{"compound": "K3AlF6", "space_group": "Fm-3m", "system": "started as Immm", "method": "SOGGA", "E_f [eV per atom]": -3.12, "expt.": "K3AlF6 (I41/a): formation enthalpy = -3330 kJ/mol (298 K, thermochemical tables)"}
{"compound": "Li-In compound Li8In", "space_group": "I4/mmm", "method": "AM05", "volume [Å³ per atom]": 19.2}
{"compound": "Ru4Pd4Ni", "space_group": "I4/mmm", "system": "+2% uniaxial strain along [001]", "method": "r2SCAN", "R(589 nm) [%]": 77.00, "RI at 589 nm": 2.652, "extinction coefficient κ (λ = 589 nm)": 5.727, "RI at 193 nm": 0.755, "extinction coefficient κ (λ = 193 nm)": 2.123}
{"compound": "Fe5BGe2", "space_group": "I4/mcm", "system": "+1% biaxial strain in the (100) plane", "method": "PBEsol", "lattice parameter c [Å]": 4.514, "density ρ [g/cc]": 8.212, "mean NN distance [Å]": 2.227, "minimum first-shell distance around Fe [Å]": 2.170, "maximum distance from Fe to its first-shell neighbors [Å]": 2.371, "strain perpendicular to the (100) plane [%]": -0.736}
{"compound": "magnesium indium tin arsenide MgInSnAs", "space_group": "P4mm", "method": "SevenNet-l3i5 (machine-learned potential)", "remark": "without LO-TO splitting", "maximum zone-center phonon frequency (no LO-TO splitting) [cm^-1]": 191}
{"compound": "Rh5CoAl6", "space_group": "Cmmm", "method": "HSE12", "N(E) within ~0.4 eV of EF [states/eV per atom]": 0.183}
{"compound": "V-W compound V4W", "space_group": "I4/m", "method": "PET-OMat-S (machine-learned potential)", "remark": "without LO-TO splitting", "maximum zone-center phonon frequency (no LO-TO splitting) [cm^-1]": 246}
{"compound": "W-Ru-Ni compound W2Ru5Ni", "space_group": "Amm2", "system": "-1% biaxial strain in the (001) plane", "method": "r2SCAN+SOC", "N(E) within ~0.2 eV of EF [states/eV per atom]": 0.623}
{"compound": "Mn-Co-Pd compound MnCo2Pd9", "space_group": "P4/mmm", "method": "PBEsol", "C13 [GPa]": 165.9, "C33 [GPa]": 255.7, "C44 [GPa]": 107.6, "maximum local spin moment [Bohr magnetons]": 3.890, "νH": 0.330, "speed of sound (longitudinal, polycrystalline) [km/s]": 5.148}
{"compound": "calcium magnesium gold silicide CaMgAu2Si2", "space_group": "P-3m1", "method": "vdW-DF-C09", "remark": "doubtful: it includes the strain energy of another functional's geometry", "E_f [eV per atom]": -0.51}
{"compound": "MoHfSeTe3", "space_group": "P-6m2", "method": "rev-vdW-DF2", "volume [Å³ per atom]": 26.1}
{"compound": "V2Ag2MgBaO8", "space_group": "P-3", "system": "-1.6% uniaxial strain along [0001]", "method": "r2SCAN", "E(ε) − E(0) [meV atom⁻¹]": 1.232, "σ_uniaxial (tensile > 0) [GPa]": -1.572}
{"compound": "strontium scandium hafnium oxide SrSc2HfO6", "space_group": "P4/mmm", "method": "HSE06", "a [Å]": 3.925, "lattice parameter c [Å]": 8.096, "density ρ [g/cc]": 6.018, "mean NN distance [Å]": 2.121}
{"compound": "Rh-Al compound Rh7Al", "space_group": "Fm-3m", "method": "r2SCAN", "volume [Å³ per atom]": 13.7}
{"compound": "Sr-Pt-Zn-Ga compound Sr2PtZn3Ga4", "space_group": "P-4m2", "method": "MS-B86bl", "N(E) within ~0.2 eV of EF [states/eV per atom]": 0.421}
{"compound": "InGeTe3", "space_group": "P-31m", "method": "r2SCAN+rVV10", "volume [Å³ per atom]": 32.0}
{"compound": "Pb2AsP", "space_group": "Amm2", "method": "PET-MAD-S 1.6 (machine-learned potential)", "lowest zone-center optical phonon frequency (negative if imaginary) [cm^-1]": 27.22}
{"compound": "LaSO", "space_group": "Cmce", "method": "vdW-DF", "theoretical direct gap Eg,dir [eV]": 2.022}
{"compound": "CuCr2Se4", "space_group": "Fd-3m", "method": "LDA", "total magnetic moment per atom [μB per atom]": 0.74, "expt.": "saturation moment per atom = 0.7186 μB (4.2 K, magnetometry)"}
{"compound": "Co-Pt-Pd-Ni compound Co2Pt2PdNi", "space_group": "P4mm", "method": "LDA", "total magnetic moment per atom [μB per atom]": 0.89}
{"compound": "SrBaGe2Se4", "space_group": "P2/m", "method": "r2SCAN", "remark": "doubtful", "hole effective mass mh* harmonically averaged over directions [m_0]": 0.598}
{"compound": "Mg-Ga-Al compound MgGa6Al", "space_group": "P4/mmm", "method": "PET-OMat-S (machine-learned potential)", "compression modulus [GPa]": 47}
{"compound": "Ga2SiSe", "space_group": "I-42d", "system": "+4.5% shear strain between [100] and [001]", "method": "HSE06", "theoretical E_gap [eV]": 1.52}
{"compound": "barium lead molybdenum oxide Ba2PbMoO6", "space_group": "I4/m", "method": "HSE06", "theoretical E_gap [eV]": 2.37}